Calculated properties

Task: estimate the CHGNet 0.3.0 (machine-learned potential) result for cadmium diarsenide (CdAs2) in I4122, No. 98 (+3% biaxial strain in the (001) plane, other dimensions held).
Answer: minimum optical phonon frequency ω_min at the Γ point (imaginary modes negative) 36.54 cm^-1

Q: What does PBE give for AlB2-type MgB2 in P6/mmm (at 6 GPa)?
A: The atomic volume is 9.2 Å3/atom.
In the lab, MgB2 (P6/mmm) at ambient pressure shows a volume of 9.68 Å³/atom (diffraction).

Task: estimate the PBE result for ordered GeTe0.75Se0.25 in Pm-3m, No. 221.
Answer: atomic volume 25.9 Å3/atom

Task: estimate the LDA result for a sheet of HfS2.
Answer: calculated band gap 1.15 eV

Q: What does PBEsol give for a free-standing 2D crystal of Hf2Pt2Se3S5?
A: The calculated minimum vertical band gap is 1.104 eV.

Task: estimate the PBE result for WMoS3Se in P3m1, No. 156.
Answer: calculated band gap 0.72 eV

Task: estimate the PET-OMat-S (machine-learned potential) result for ordered CdS0.6Te0.4 in R3m, No. 160.
Answer: minimum optical phonon frequency ω_min at the Γ point (imaginary modes negative) 21.61 cm^-1

Q: What does PBE+D3(BJ) give for tetragonal cuprous iodide (+2% uniaxial strain along [110])?
A: The energy difference ΔE with respect to the unstrained lattice is 0.076 meV/atom and the applied uniaxial stress (σ > 0 for tension) is 0.054 GPa.